Computed values

Formula & Space group & System & Functional & Result & lab value \\
\hline
titanium tin carbide MAX phase & - & - & PBEsol, Reuss's bound at 300 K, on the crystal relaxed again in that & bulk modulus B0 141 GPa & bulk modulus = 152 GPa (211 MAX phase, hexagonal, powder, 300 K, high-pressure synchrotron XRD in DAC) \\
Ga2Sn2S5 & Pna21 & - & rVV10 & formation enthalpy -0.6 eV per atom & - \\
Rb3Ti3O(PO4)3(P2O7) & Pca21 & - & HSE & formation enthalpy -2.7 eV per atom & - \\
tetragonal potassium superoxide & I4/mmm & - & rVV10 & calculated energy gap 0.0 eV & - \\
Cu (copper) & - & - & r²SCAN & aggregate shear modulus 57.6 GPa; Young's modulus of a randomly oriented polycrystal 155 GPa; orientation-averaged Poisson's ratio 0.342; elastic constant C11 202 GPa; elastic constant C12 144 GPa; elastic constant C13 144 GPa & shear modulus = 48.3 GPa (293 K, isotropic aggregate), Young's modulus = 117 GPa (fcc), Poisson's ratio = 0.35 (fcc, 293 K), C11 = 168.4 GPa (single crystal, 300 K), C12 = 121.4 GPa (single crystal, 300 K) \\
YB6 (yttrium hexaboride) & Pm-3m & - & HSE & aggregate shear modulus 82.5 GPa; Young's modulus of a randomly oriented polycrystal 215 GPa; orientation-averaged Poisson's ratio 0.302; elastic constant C11 485 GPa; elastic constant C12 28.7 GPa; elastic constant C13 28.7 GPa & Young's modulus = 383 GPa \\
GdPd3 & Pm-3m & - & r²SCAN & site-resolved spin magnetic moment of Gd 7.02 Bohr magnetons & - \\
SrHI3O9 & P21/c & - & MS2 & a-axis length 7.060 Å; lattice parameter b 16.183 Å; cell parameter along the c axis 7.372 Å; β 93.29 deg & - \\
full-Heusler Co2FeGe & - & - & BLYP & site-resolved spin magnetic moment of Co 1.41 Bohr magnetons; site-resolved spin magnetic moment of Fe 2.87 Bohr magnetons & ordered moment = 2.56 μB (for Fe, 5 K, powder neutron diffraction) \\
rock-salt CsF & Fm-3m & on the r2SCAN structure & HSE06 with spin-orbit coupling & calculated min. direct gap 7.50 eV & - \\
CuF & F-43m & - & SCAN & a-axis length 4.771 Å & - \\
YbAl2 (ytterbium dialuminide) & Fd-3m & - & rVV10 & a-axis length 7.845 Å & a = 7.884 Å (powder XRD) \\